{"formula": "MgN₂Ti", "sg": "No. 166", "xc": "HSE06", "volume per atom [Å^3/atom]": 10}
{"formula": "BiLaO₂Se", "sg": "No. 107", "case": "constrained to the LaBiO₂Te lattice", "xc": "PBEsol", "remark": "without LO-TO splitting", "maximum zone-center phonon frequency (no LO-TO splitting) [cm^-1]": 396}
{"formula": "Cl₄Cs₂Sr", "sg": "No. 139", "xc": "PBEsol+D3", "ΘD (elastic) [K]": 170.1}
{"formula": "CuNaS", "sg": "No. 194", "xc": "PBEsol", "hole effective mass mh* harmonically averaged over directions [m₀]": 0.174, "arithmetic mean of the Voigt and Reuss shear moduli [GPa]": 28.00, "Hill-averaged Young's modulus [GPa]": 71.31, "C11 [GPa]": 150.6, "C12 [GPa]": 69.75}
{"formula": "antifluorite Li₂Te", "sg": "No. 225", "xc": "PET-OMat-S (machine-learned potential)", "volume per atom [Å^3/atom]": 23, "measured": "volume 22.93 Å³/atom (diffraction)"}
{"formula": "ordered Cd₀.₅Zn₀.₅Se", "sg": "No. 160", "case": "-1% biaxial strain parallel to (0001)", "xc": "r2SCAN", "a-axis length [Å]": 4.117, "unit-cell parameter c [Å]": 20.76, "mass density [g/cm³]": 5.487, "mean distance to the closest neighbouring atom [Å]": 2.497, "smallest first-neighbour distance of selenium [Å]": 2.440, "maximum distance from Se to its first-shell neighbors [Å]": 2.641}
{"formula": "Cd₂PbS₃", "sg": "No. 44", "case": "uniaxial strain ∥ [001]: +4.5%", "xc": "r2SCAN", "volume per atom [Å^3/atom]": 29}
{"formula": "Al₂Ru", "sg": "No. 139", "case": "[110] axis strained by -2.25%, remaining dimensions unchanged", "xc": "WC", "theoretical E_gap [eV]": 0.0, "measured": "unstrained Al2Ru (Fddd): band gap 0.3 eV (polycrystal, 95% dense, Arrhenius fit of resistivity above 500 K)"}